DFT results

We ran DD-RSH-CAM on the point defect Li(Ge) in beta-Ge₃N₄ (space group P6₃/m, #176) (substituted fraction x = 1/18) and found that its theoretical energy gap between occupied and unoccupied states is 2.265 eV, its total spin magnetic moment of the cell is 3 Bohr magnetons and its max. atomic spin moment ms is 0.678 Bohr magnetons.
We ran HISS on Mn₅Rh (space group P6̄2m, #189) and found that its theoretical bandgap is 0.00 eV.
When the point defect Se(As) (next to 2 Cu and 2 Ge) in CuGe₂As₃ (space group Cm, #8) (substituted fraction x = 1/15) is calculated with LDA, the electronic DOS in a window of about ±0.4 eV centered on the Fermi energy is 0.181 states/eV per atom.
When CrPd₃Cu₃(0001) surface (space group P6₃/m, #176) (slab thickness = 4.4 Å) is calculated with PBEsol (remark: not the ground state), the net magnetization is 0.57 Bohr magnetons per atom.
When SrSc₄Ni₅ (space group P4/mmm, #123) is calculated with MACE-MPA-0 (machine-learned potential), the cell volume per atom is 17.4 Å^3/atom.
We ran BEEF-vdW on Sn₅S₆ (space group C2/m, #12) and found that its electron effective mass m* is 0.70 m_0.
We ran HSE12 on the neutral point defect Vac(Si) in KEuSiS₄ (space group P2₁/m, #11) (simulation box of 28 atoms) and found that its total spin magnetic moment of the cell is 24 Bohr magnetons and its max. atomic spin moment ms is 6.394 Bohr magnetons.
When trigonal Li₂ZrF₆(112̄0) surface (slab thickness = 10.0 Å) is calculated with r2SCAN, the ionisation energy is 8.67 eV.
When D019 Fe₃Ga is calculated with HSEsol, the electronic DOS in a window of about ±0.2 eV centered on the Fermi energy is 0.382 states/eV per atom, the spin polarization ratio near the Fermi energy is -43.45 % and the max. atomic spin moment ms is 2.859 Bohr magnetons. Experimentally, Fe3Ga (Fm-3m) has an ordered moment of 1.7 μB (for Fe).
We ran r2SCAN on NbWGe₄(110) surface (space group C2/m, #12) (slab thickness = 12.4 Å) and found that its electronic DOS in a window of about ±0.2 eV centered on the Fermi energy is 0.438 states/eV per atom.
When Ge substituting for Si in 2H-SiC (space group P63mc) (1 in 24) is calculated with r2SCAN, the cell parameter a is 3.080 Å, the lattice constant c is 5.058 Å, the ⟨d⟩ from the doped site to its 4 NNs is 1.958 Å and the atomic volume change ΔΩ/Ω0 is 0.614 %.
When Mo substituting for Ga in InGaS3 (space group P61) (1 in 6) is calculated with DD-RSH-CAM, the theoretical energy gap between occupied and unoccupied states is 1.657 eV, the total spin magnetic moment of the cell is 1 Bohr magnetons and the max. atomic spin moment ms is 0.725 Bohr magnetons.
When Fr₃Cu₂AgSb₂ (space group C2/m, #12) is calculated with PBEsol, the cell volume per atom is 35.3 Å^3/atom.
We ran AM05 on the point defect P(O) (2-fold site) in LiNbO₃ (space group Pm, #6) (substituted fraction x = 1/18) and found that its total spin magnetic moment of the cell is 1 Bohr magnetons and its max. atomic spin moment ms is 0.661 Bohr magnetons.
We ran r2SCAN on a slab cut parallel to the (101̄0) plane of Y₃PtZn₃Si₂ (around 12 Å in thickness, indices relative to the ordered structure's axes, outermost Y exchanged for Lu) and found that its electronic DOS in a window of about ±0.2 eV centered on the Fermi energy is 0.402 states/eV per atom.
We ran HSE06+D3 on a 2D sheet of NiPSe₃ (space group R3̄, #148) (1L nanosheet) (remark: not the ground state) and found that its conduction band minimum below the vacuum level is 4.02 eV.